[r2SCAN+rVV10] hexagonal Ta5Si3 (P63/mcm): DOS near EF (about ±0.4 eV) = 0.578 states/eV per atom
[SevenNet-l3i5 (machine-learned potential)] SrBaAs (I4/mmm): mean atomic volume = 36 Å³/atom
[GFN1-xTB (tight binding)] hcp Ag (P63/mmc) (remark: without LO-TO splitting): top zone-centre optical mode = 163 cm^-1
[PET-OMat-S (machine-learned potential)] Ni3SeO6 (R3) (remark: not the ground state): Hill-averaged shear modulus GH = 81.74 GPa, VRH Young's modulus = 209.5 GPa, elastic tensor component C11 = 293.6 GPa, elastic tensor component C12 = 120.3 GPa, elastic tensor component C13 = 91.90 GPa, elastic tensor component C33 = 252.3 GPa
[HSE06@PBE] Ge3Si5 (Amm2), +2% biaxial strain in the (100) plane: calculated min. direct gap = 0.946 eV
[PET-OMat-S (machine-learned potential)] BaFe2PAs (I4mm), +1.2% uniaxial strain along [110]: strain energy per atom = 1.197 meV/atom, uniaxial tensile stress (negative in compression) = 1.609 GPa
[PBEsol] NiScP (F-43m): bulk modulus B = 143 GPa
[PBEsol] MnFeGe (P63/mmc), -0.5% biaxial strain in the (0001) plane: calculated E_gap = 0.0 eV
[HSE06@PBE] Sn2BrI3 (P3m1): calculated min. direct gap = 2.277 eV
[PBEsol] Pb3S2Se (I4/mmm), (001)-plane biaxial strain: +0.5% (remark: without LO-TO splitting): top zone-centre optical mode = 188 cm^-1
[rev-vdW-DF2] TaMo3S4Se4 (P3m1), +2% biaxial strain in the (0001) plane: unit-cell edge length a = 3.336 angstrom, c-axis lattice parameter = 25.06 angstrom, mass density = 6.277 g/cc, mean nearest-neighbour (NN) spacing = 2.508 angstrom, shortest Ta nearest-neighbour distance = 2.583 angstrom, first-shell Ta bond distance (max.) = 2.584 angstrom
[r2SCAN] Pb2SiC (Cm): E_form = 0.6 eV atom⁻¹
[PET-OMAD-S (machine-learned potential)] TiNa2O3 (C2/c), ε_[001] = +0.5%, uniaxial: mean atomic volume = 11 Å³/atom
[PBE+D3(BJ)] MgCdCl4, sheet: electron affinity = 4.0 eV
[LAK] ZnMg3O4 (Cmmm), ε_[010] = -0.8%, uniaxial (remark: doubtful): directional harmonic mean hole mass ⟨1/mh*⟩⁻¹ = 1.605 m0
[GW (G0W0@PBE)] rock-salt CsCl (Fm-3m), -2% biaxial strain in the (001) plane: calculated min. direct gap = 7.676 eV; vs expt.: unstrained CsCl (CsCl type, Pm-3m): band gap = 8.3 eV (mostly low-temperature values)
[PBEsol] Al2GaAs3 (I-4m2): mean atomic volume = 23 Å³/atom
[PBEsol] cubic perovskite cesium manganese fluoride (remark: not the ground state): highest spin moment of any atom = 4.469 Bohr magnetons; vs expt.: ordered moment = 4.77 μB (for Mn, 10 K, neutron powder diffraction)
[PBE] B2 MnNi: magnetic moment = 2.2 μ_B/atom
[PBE] AlGaAsSb (R3m), 2 GPa: lowest ω_opt(Γ) (< 0 if imaginary) = 52.79 cm^-1
[r2SCAN] InSc4N5 (Immm), ε_[001] = +2.4%, uniaxial: mean atomic volume = 12 Å³/atom
[PBE] HgTlPt2Mg2Si2 (P3m1), (0001) plane strained biaxially by +2.4%, remaining dimensions unchanged: calculated E_gap = 0.0 eV
[r2SCAN] WMoO6, sheet, +1.5% biaxial strain in its plane (remark: doubtful): electron affinity = 8.0 eV
[TPSS] L12 MgAg3 (Pm-3m): calculated E_gap = 0.0 eV